DFT-LDA predicts that CrHfSb2 (No. 164) (+2% (0001) biaxial strain) has a computed VBM–CBM gap of 0.00 eV. DFT (PBEsol) gives cubic CsPbCl3 (Pm-3m) a computed VBM–CBM gap of 2.07 eV. PBE+D3(BJ) predicts that ordered SnS0.5Se1.5 (No. 156) has a computed VBM–CBM gap of 0.54 eV. HSE06@PBE gives Ga2AlInO6 (R3) (-2% biaxial strain in the (0001) plane) a computed VBM–CBM gap of 4.29 eV. HSE06@PBE gives SnO (Cmc21) (at 2 GPa) a computed VBM–CBM gap of 1.83 eV. Experimentally, SnO (P4/nmm) at ambient pressure has a band gap of 0.7 eV. DFT-LDA predicts that orthorhombic perovskite barium titanate (+2.4% biaxial (001) strain at constant perpendicular cell length) has a computed VBM–CBM gap of 2.16 eV. In experiments on unstrained BaTiO3 (P4mm), the band gap is 3.2 eV. DFT (PBE) gives NiMgO2 (No. 12) (+1.5% biaxial (001) strain at constant perpendicular cell length) (remark: doubtful) a computed VBM–CBM gap of 1.12 eV. rSCAN predicts that scandium tantalate (No. 115) has a computed VBM–CBM gap of 3.07 eV.